Within SOGGA, Ti3NbC2N2 [R-3m] (at 3 GPa) is found to have a cell volume per atom of 9.7 Å³ per atom.

CrPSiO [Pmc21] (spins parallel) was studied in optPBE-vdW, where its magnetic moment per atom equals 1.13 Bohr magnetons per atom.

Ir1 Si3 Y1 [I4mm, no. 107] was studied in RPA@r²SCAN (remark: doubtful: it includes the strain energy of another functional's geometry), where its E_form equals -0.75 eV atom⁻¹.

Within PBEsol, P1 S2 Y3 [C2/m, no. 12] (C2/m ordered phase) is found to have an electronic DOS in a window of about ±0.4 eV centered on the Fermi energy of 0.354 states/eV per atom and a total-energy difference E − E(ordered Immm) of 1.592 meV atom⁻¹.

Within PBEsol+D3(BJ), C₁₇H₁₀N₅O₈Te₄ [P-1, no. 2] (remark: doubtful) is found to have a hole conductivity effective mass (directional harmonic mean) of 1.150 mₑ.

WS₂ (tungsten disulphide) [P-6m2, no. 187] (at 3 GPa) was studied in rVV10, where its cell volume per atom equals 19.0 Å³ per atom. When WS2 (R3m) at ambient pressure is measured, the volume is 17.74 Å³/atom (diffraction).

Within vdW-DF-cx, Ca1 In1 Ir1 [Pnma, no. 62] is found to have a cell volume per atom of 21.6 Å³ per atom.

Hf2ZrSiS8 [P-42m] was studied in HSE06, where its theoretical minimum direct band gap equals 1.585 eV and its median of the energy distribution of optical transitions equals 5.563 eV.

Within HSE06, Mg2CdSe2Te [Cmc21] is found to have an effective mass of electrons of 0.18 mₑ.

Within PET-OMat-S (machine-learned potential), Hf2Mn2N [Cmmm] (remark: without LO-TO splitting) is found to have a highest Γ-point phonon frequency of 658 cm^-1.

CoNiSi2 [P21] (+2.4% biaxial strain in the (010) plane) was studied in r2SCAN, where its cell volume per atom equals 11.1 Å³ per atom.

Hf1 Te8 Ti1 Zr2 [C2, no. 5] was studied in HSE06+D3(BJ), where its theoretical band gap equals 0.00 eV.

Within r²SCAN+rVV10, B1 Be2 H1 O3 [R-3c, no. 167] is found to have a hole conductivity effective mass (directional harmonic mean) of 1.450 mₑ.

Within r²SCAN+D3(BJ), beta-indium(II) selenide [P6₃/mmc, no. 194] ([11-20]–[1-100] shear strain: +2.25%) is found to have a strain energy of 1.097 meV atom⁻¹ and a σ_shear of 0.529 GPa.

Br2 I4 K2 Nb1 [I4/mmm, no. 139] was studied in r2SCAN, where its density equals 4.048 g cm⁻³, its average nearest-neighbour interatomic distance equals 2.953 Å, its a-axis length equals 8.331 Å, its lattice parameter c equals 9.912 Å and its mean bond length between the K site and its 12 nearest neighbours equals 3.956 Å.

Within PBEsol, PdCu15 [P-6m2] is found to have an E_form of 0.00 eV atom⁻¹.